{"formula": "orthorhombic ordered Hf0.5Zr0.5O2", "sg": "Cmmm", "case": "(0 1 0) surface, 3.5 Å thick layer", "xc": "WC", "work function [eV]": 5.43}
{"formula": "SrCdSi3", "sg": "I4mm", "case": "(100) surface, 9.3 Å film", "xc": "revPBE+D3(BJ)", "work function [eV]": 3.41}
{"formula": "orthorhombic CV2", "sg": "Pbcn", "case": "(0 1 0) surface, 5.7 Å thick layer", "xc": "DFT-PBE", "work function [eV]": 3.52}
{"formula": "alpha-Ti", "sg": "P63/mmc", "case": "(0001) surface, 16.2 Å film", "xc": "DFT-PBE", "work function [eV]": 4.42, "experimental value": "work function 4.45 eV ((0001) face)"}
{"formula": "NiAs-type MoN", "sg": "P63/mmc", "case": "(10-10) surface, 7.5 Å film", "xc": "DFT-PBEsol", "work function [eV]": 4.17, "experimental value": "MoN (phase not stated): work function 5.33 eV (capacitor top electrode material)"}
{"formula": "tetragonal Au3In", "sg": "I4/mmm", "case": "(1 0 0) surface, 4.1 Å thick layer", "xc": "DFT-PBEsol", "work function [eV]": 4.63}
{"formula": "hexagonal LuSi2", "sg": "P6/mmm", "case": "(11-20) surface, 4.1 Å thick layer", "xc": "DFT-PBE", "work function [eV]": 4.49}
{"formula": "MoGeSi", "sg": "Fdd2", "case": "(010) surface, 8.8 Å film", "xc": "DFT-PBEsol", "work function [eV]": 4.39}